Simulation summary

formula & space group & system & method & remark & result & experiment \\
\hline
EuCo$_{2}$Al$_{9}$ & P6/mmm & ε = +4.5% along [1-100], all other strain components zero & PBE & - & net magnetization 0.59 μ_B/atom & - \\
tetragonal BaPbO3 & I4/mcm & - & r²SCAN & - & atomic volume 15.8 Å³/atom & BaPbO3 (C2/m): volume 15.47 Å³/atom (diffraction) \\
AlS & I4/mcm & at 2 GPa & LDA & - & atomic volume 18.3 Å³/atom & - \\
fluorite-type PtGa$_{2}$ & Fm-3m & - & PBE & - & C44 27.70 GPa & - \\
WMoS$_{3}$Te & P3m1 & under biaxial strain of -1.5% in the (0001) plane & r²SCAN & - & calculated minimum direct band gap 1.075 eV & - \\
AlB$_{4}$N$_{3}$As$_{2}$ & Cm & at 4 GPa & GFN1-xTB (tight binding) & doubtful: it relaxed to a cell whose proportions differ from the given one's by over 8% & calculated E$_{g}$ 0.28 eV & - \\
Ba2TiTaO6 & P4/mmm & - & PBE & - & atomic volume 13.6 Å³/atom & - \\
tin(IV) oxide & I4$_{1}$/amd & same cell size and shape as TiO$_{2}$ & HSE03 & - & calculated E$_{g}$ 5.31 eV & SnO2 (P42/mnm): band gap 3.6 eV (n-type) \\
HfTaV$_{4}$N$_{6}$ & P3m1 & - & revPBE & - & density of states within about 0.4 eV of the Fermi energy 0.716 states/eV per atom & - \\
CdHgZn$_{2}$S$_{4}$ & P3m1 & at 4 GPa & PBE & - & electron effective mass m* 0.12 mₑ & - \\
FeCo4 & I4/mmm & -2% uniaxial strain along [100] & PBEsol & - & density of states within about 0.2 eV of the Fermi energy 0.967 states/eV per atom; spin polarization around the Fermi energy -57.63 %; maximum spin magnetic moment on a single atom 2.401 Bohr magnetons; energy difference ΔE with respect to the unstrained lattice 4.589 meV/atom; tension-positive uniaxial stress -7.107 GPa & - \\
ZrSn$_{2}$S$_{5}$Se & - & 2D slab, same cell size and shape as Sn$_{2}$GeS$_{5}$Se & PBE & - & electron affinity χ 5.64 eV & - \\